Computed values

| formula | symmetry | system | theory | net magnetic moment μ [μ_B/atom] | experimental value |
|---|---|---|---|---|---|
| rhombohedral MnNiSe2 | R3m, #160 | - | rev-vdW-DF2 | 0.8 | - |
| monoclinic FeCl2 (ferrous chloride) | C2/m, #12 | in the unit cell of MnCl2 | PBE+D2 | 0.0 | unstrained FeCl2 (R-3m): saturation moment per atom = 1.467 μB (single crystal, in a saturating field, 4.2 K, saturation magnetisation above the metamagnetic transition) |
| hexagonal MnNiGe | - | - | DFT (PBEsol) | 1.0 | - |
| tetragonal Mn2FeZnC | P4/mmm, #123 | under uniaxial strain of +0.8% in the [001] direction | DFT (PBE) | 1.2 | - |
| cubic TiV2 | Fd-3m, #227 | in the unit cell of HfV2 | TPSS | 0.5 | - |
| rhombohedral Sr3ScCrO6 | R-3c, #167 | - | PBE+U | 0.0 | - |
| monoclinic CuCrHfSe4 | P2/m, #10 | under uniaxial strain of -1% in the [001] direction | DFT (PBEsol) | 0.4 | - |
| LiFeAs | P4/nmm | +1.5% uniaxial strain along [001] | LAK | 0.8 | - |